How well do first-principles methods describe BaHg2Tl2 (P42/mnm)?

Volume. Calculations give 30.48 Å³/atom with DFT (r2SCAN) and 29.45 Å³/atom with r2SCAN+rVV10. In the lab it is 29.02 Å³/atom (293 K, diffraction).